Computed values

trigonal Mg3SiS2F6 in P-3m1, #164 | HSE06+D3 | crystallographic density D_x: 2.934 g/cc | average nearest-neighbor distance: 1.964 Å | unit cell dimension a: 6.644 Å | cell length c: 4.132 Å | average nearest-neighbor distance at the 2-coordinate Mg site: 2.322 Å
rhombohedral In2Li2SrP2 in R-3m, #166 | DFT (r2SCAN) | crystallographic density D_x: 4.285 g/cc | average nearest-neighbor distance: 2.671 Å | unit cell dimension a: 4.197 Å | cell length c: 29.95 Å | average nearest-neighbor distance at the 11-coordinate In site: 3.231 Å
rhombohedral LaCrS3 in R-3, #148 | DFT (r2SCAN) | crystallographic density D_x: 4.700 g/cc | average nearest-neighbor distance: 2.488 Å | unit cell dimension a: 6.785 Å | cell length c: 15.26 Å | average nearest-neighbor distance at the 2-coordinate S site: 2.402 Å; vs experiment: LaCrS3 (triclinic): density 4.24 g/cm³ (single crystal, X-ray density)
HfS2 in P63/mmc | r2SCAN+D3(BJ) | crystallographic density D_x: 6.077 g/cc | average nearest-neighbor distance: 2.554 Å | unit cell dimension a: 3.514 Å | cell length c: 12.40 Å | average nearest-neighbor distance at the 6-coordinate Hf site: 2.554 Å; vs experiment: HfS2 (hexagonal, P-3m1): density 6.03 g/cm³ (theoretical density)
trigonal ordered BeZnS1.5Se0.5 in P3m1, #156 | DFT-PBEsol | crystallographic density D_x: 3.862 g/cc | average nearest-neighbor distance: 2.192 Å | unit cell dimension a: 3.652 Å | cell length c: 12.06 Å | average nearest-neighbor distance at the 4-coordinate Be site: 2.183 Å
hexagonal YIrAl in P-62m, #189 | DFT-PBEsol | crystallographic density D_x: 9.123 g/cc | average nearest-neighbor distance: 2.726 Å | unit cell dimension a: 6.994 Å | cell length c: 3.972 Å | average nearest-neighbor distance at the 15-coordinate Y site: 3.209 Å
tetragonal MnNi6Hg in P4/mmm, #123 | DFT-PBEsol | crystallographic density D_x: 10.75 g/cc | average nearest-neighbor distance: 2.485 Å | unit cell dimension a: 5.158 Å | cell length c: 3.526 Å | average nearest-neighbor distance at the 12-coordinate Hg site: 2.599 Å
Ba2P2O7 in C2/m | DFT (r2SCAN) | crystallographic density D_x: 4.075 g/cc | average nearest-neighbor distance: 1.734 Å | unit cell dimension a: 7.475 Å | lattice parameter b: 10.08 Å | cell length c: 4.902 Å | β angle of the conventional unit cell: 98.26 °; vs experiment: Ba2P2O7 (phase not stated): density 3.9 g/cm³ (listed as specific gravity)
orthorhombic VO2 in Pbcn, #60 | DFT (r2SCAN) | crystallographic density D_x: 4.722 g/cc | average nearest-neighbor distance: 1.827 Å | unit cell dimension a: 4.464 Å | lattice parameter b: 5.375 Å | cell length c: 4.862 Å | average nearest-neighbor distance at the 6-coordinate V site: 1.934 Å; vs experiment: VO2 (P21/c): density 4.65 g/cm³ (specific gravity)
monoclinic TiSnS4 in P2/m, #10 | r2SCAN+rVV10 | crystallographic density D_x: 3.810 g/cc | average nearest-neighbor distance: 2.472 Å | unit cell dimension a: 5.823 Å | lattice parameter b: 3.536 Å | cell length c: 6.242 Å | β angle of the conventional unit cell: 91.04 °
rhombohedral Mg3Hg4Se7 in R3m, #160 | DFT (r2SCAN) | crystallographic density D_x: 6.016 g/cc | average nearest-neighbor distance: 2.622 Å | unit cell dimension a: 4.305 Å | cell length c: 73.66 Å | average nearest-neighbor distance at the 4-coordinate Hg site: 2.664 Å
orthorhombic Sr2Tl2Se5 in Ima2, #46 | DFT (r2SCAN) | crystallographic density D_x: 5.779 g/cc | average nearest-neighbor distance: 2.774 Å | unit cell dimension a: 19.06 Å | lattice parameter b: 7.893 Å | cell length c: 7.480 Å | mean first-shell distance at the Tl site: 2.759 Å
trigonal Mg4Ta2O9 in P-3c1, #165, P-3c1 configuration, 17% heteroatomic pairs | DFT-PBEsol | crystallographic density D_x: 5.789 g/cc | average nearest-neighbor distance: 1.932 Å | unit cell dimension a: 5.259 Å | cell length c: 14.45 Å; vs experiment: Mg4Ta2O9 (P-3c1): a = 5.163, c = 14.035 Å (single crystal, single-crystal X-ray diffraction)
tetragonal FeNi3 in I4/mmm, #139 | DFT (r2SCAN) | crystallographic density D_x: 8.878 g/cc | average nearest-neighbor distance: 2.472 Å | unit cell dimension a: 3.516 Å | cell length c: 14.04 Å | average nearest-neighbor distance at the 12-coordinate Fe site: 2.485 Å
orthorhombic ScIn2Te4 in Imma, #74 | DFT (r2SCAN) | crystallographic density D_x: 5.518 g/cc | average nearest-neighbor distance: 2.894 Å | unit cell dimension a: 8.615 Å | lattice parameter b: 8.739 Å | cell length c: 12.55 Å | average nearest-neighbor distance at the 4-coordinate Te site: 2.957 Å
orthorhombic C16H8O3 in P212121, #19 | r2SCAN+D3(BJ) | crystallographic density D_x: 1.545 g/cc | average nearest-neighbor distance: 1.196 Å | unit cell dimension a: 3.832 Å | lattice parameter b: 5.866 Å | cell length c: 47.46 Å | average nearest-neighbor distance at the 2-coordinate O site: 1.366 Å
cubic BaSrCrNbO6 in F-43m, #216, opposite spins on successive (111) layers | DFT (r2SCAN) | crystallographic density D_x: 6.099 g/cc | average nearest-neighbor distance: 2.157 Å
tetragonal Ti4Mo3 in I4/mmm, #139 | DFT (r2SCAN) | crystallographic density D_x: 6.976 g/cc | average nearest-neighbor distance: 2.707 Å | unit cell dimension a: 3.174 Å | cell length c: 22.65 Å | average nearest-neighbor distance at the 8-coordinate Ti site: 2.813 Å
orthorhombic Ni2CuAgIn2 in Amm2, #38 | DFT (r2SCAN) | crystallographic density D_x: 8.282 g/cc | average nearest-neighbor distance: 2.534 Å | unit cell dimension a: 4.235 Å | lattice parameter b: 5.468 Å | cell length c: 8.978 Å | average nearest-neighbor distance at the 10-coordinate Cu site: 2.776 Å
monoclinic W3PtS6Se2 in C2/m, #12 | r2SCAN+rVV10 | crystallographic density D_x: 7.766 g/cc | average nearest-neighbor distance: 2.429 Å | unit cell dimension a: 24.17 Å | lattice parameter b: 3.335 Å | cell length c: 6.006 Å | β angle of the conventional unit cell: 104.3 °
hexagonal LiZrPd2 in P63/mmc, #194 | DFT (r2SCAN) | crystallographic density D_x: 7.772 g/cc | average nearest-neighbor distance: 2.621 Å | unit cell dimension a: 4.231 Å | cell length c: 8.573 Å | average nearest-neighbor distance at the 6-coordinate Li site: 2.559 Å
tetragonal CaPt2AlGa in P4/nmm, #129 | DFT-PBEsol | crystallographic density D_x: 9.614 g/cc | average nearest-neighbor distance: 2.639 Å | unit cell dimension a: 4.068 Å | cell length c: 11.00 Å | average nearest-neighbor distance at the 5-coordinate Ga site: 2.520 Å
orthorhombic Ir3Ru4 in Imm2, #44 | DFT (r2SCAN) | crystallographic density D_x: 16.85 g/cc | average nearest-neighbor distance: 2.667 Å | unit cell dimension a: 2.691 Å | lattice parameter b: 3.809 Å | cell length c: 18.87 Å | average nearest-neighbor distance at the 12-coordinate Ru site: 2.688 Å
orthorhombic ZrSO in Pnma, #62 | r2SCAN+D3(BJ) | crystallographic density D_x: 4.728 g/cc | average nearest-neighbor distance: 2.240 Å | unit cell dimension a: 6.094 Å | lattice parameter b: 3.637 Å | cell length c: 8.830 Å | average nearest-neighbor distance at the 3-coordinate O site: 2.078 Å; vs experiment: ZrSO (phase not stated): density 4.87 g/cm³